First-principles data

Q: What does PET-OMAD-S+D3(BJ) (machine-learned potential) give for N (nitrogen) [P63/mmc, no. 194] (uniaxial [11-20] strain of +4.5%) (remark: doubtful: it relaxed to a cell whose proportions differ from the given one's by over 8%; without LO-TO splitting)?
A: The highest zone-center phonon is 2393 cm-1.
As measured, unstrained N2 (Pa-3) has a highest zone-centre phonon of 2328 cm⁻¹ (Raman).

Task: estimate the DFT (r2SCAN) result for the Hf-Os-Ir-Al compound HfOsIrAl [F-43m, no. 216] (remark: without LO-TO splitting).
Answer: highest zone-center phonon 286 cm-1

Q: What does DFT (PBEsol) give for lanthanum zirconium cobalt silicide (LaZrCo2Si2) [P-3m1, no. 164] (biaxially strained by -3% in the (0001) plane) (remark: without LO-TO splitting)?
A: The highest zone-center phonon is 370 cm-1.

Q: What does DFT (PBEsol) give for CaCu4In [F-43m] (+1.5% uniaxial strain along [001], other dimensions held) (remark: without LO-TO splitting)?
A: The highest zone-center phonon is 252 cm-1.

Q: What does MACE-MPA-0 (machine-learned potential) give for Pb2Sb2O7 (lead antimonate) [Imma, no. 74] (remark: without LO-TO splitting)?
A: The highest zone-center phonon is 714 cm-1.

Q: What does DFT (r2SCAN) give for Rb4H4TeSSe2 [Cm, no. 8] (lattice parameters set to Cs4H4TeSSe2 values) (remark: without LO-TO splitting)?
A: The highest zone-center phonon is 2648 cm-1.

Task: estimate the DFT (PBEsol) result for the Hf-Ir-Cu compound HfIrCu [Cmcm, no. 63] (biaxially strained by -1.6% in the (010) plane) (remark: without LO-TO splitting).
Answer: highest zone-center phonon 260 cm-1

Task: estimate the DFT (PBEsol) result for the Cr-Cu compound CrCu5 [Cmmm, no. 65] (remark: not the ground state; without LO-TO splitting).
Answer: highest zone-center phonon 269 cm-1